Simulation summary

Task: estimate the PET-OMat-S (machine-learned potential) result for Pb3Hg3Zn2Se8 [Cmm2].
Answer: formation energy from the elements -0.36 eV atom⁻¹

Q: What does MACE-MPA-0 (machine-learned potential) give for SnZnO2 [P4mm] (remark: doubtful: it includes the strain energy of another functional's geometry)?
A: The formation energy from the elements is -1.24 eV atom⁻¹.

Task: estimate the DFT (r2SCAN) result for LiNa5S6 [Amm2] (remark: doubtful: it includes the strain energy of another functional's geometry).
Answer: formation energy from the elements -1.01 eV atom⁻¹

Task: estimate the DFT-PBEsol result for Cu2Mg [I4/mmm] (remark: doubtful: it includes the strain energy of another functional's geometry).
Answer: formation energy from the elements -0.02 eV atom⁻¹
Measurements on Cu2Mg (Fd-3m) find a formation enthalpy of -33.55 kJ/mol (calorimetry).

Q: What does MACE-MPA-0+D3(BJ) (machine-learned potential) give for SrBaOS [P4/mmm]?
A: The formation energy from the elements is -2.37 eV atom⁻¹.

Q: What does RPBE give for PbSiGe2 [Pmm2]?
A: The formation energy from the elements is 0.22 eV atom⁻¹.

Task: estimate the PBE+D3(BJ) result for GaSb [P4/mmm].
Answer: formation energy from the elements 0.12 eV atom⁻¹
Measurements on GaSb (ZnS type, F-43m) find a formation enthalpy of -41.7 kJ/mol (298 K).

Q: What does DFT-PBEsol give for Cd3HgMgS5 [R3m]?
A: The formation energy from the elements is -0.69 eV atom⁻¹.

Task: estimate the DFT-PBEsol result for Zn3Pt3Ge2 [Pm].
Answer: formation energy from the elements -0.34 eV atom⁻¹

Q: What does DFT-PBEsol give for Sc2ZnPb [P4/mmm]?
A: The formation energy from the elements is -0.37 eV atom⁻¹.

Q: What does PBE+U give for EuCo3Al2 [P6/mmm]?
A: The formation energy from the elements is -0.20 eV atom⁻¹.

Task: estimate the PET-OMat-S (machine-learned potential) result for Fe4SbAs [P4mm].
Answer: formation energy from the elements 0.04 eV atom⁻¹